Simulation summary

DFT-LDA run on RhTeBr in C2/m, No. 12, atomically thin sheet, 3 layers thick finished: electron affinity = 4.7 eV
r²SCAN run on (110) ZrCoNiSn surface in F-43m, No. 216, 11.0-Å-thick slab finished: surface energy = 1.5 J/m2
HISS run on (100) RbCuCl3 surface in I4/mmm, No. 139, 10.2-Å-thick slab finished: calculated smallest direct gap = 0.570 eV
r2SCAN+SOC run on Sc3In7 in P-1, Hf substituting for Sc (next to 10 In and 2 Sc), 1 in 9 finished: density of states within about 0.4 eV of the Fermi level = 0.471 states/eV per atom
HISS run on (010) AgGaS2 surface in Pna21, No. 33, 7.9-Å-thick slab finished: calculated smallest direct gap = 3.361 eV; vs experimental value: AgGaS2 (Pna21): band gap 2.7 eV (nanostructure, 295 K, optical absorption)
HISS run on (100) La5GaSe4 surface in I4/m, No. 87, 4.8-Å-thick slab (remark: doubtful: it includes the strain energy of another functional's geometry) finished: surface energy = 0.9 J/m2
N12-SX run on Mg3SSe2 in Cc, (010) surface, 18.6 Å film (remark: doubtful: it includes the strain energy of another functional's geometry) finished: surface energy = 0.5 J/m2
v2-sregTM run on (100) ZrGaSe surface in P4/nmm, No. 129, 9.1-Å-thick slab finished: density of states within about 0.2 eV of the Fermi level = 0.642 states/eV per atom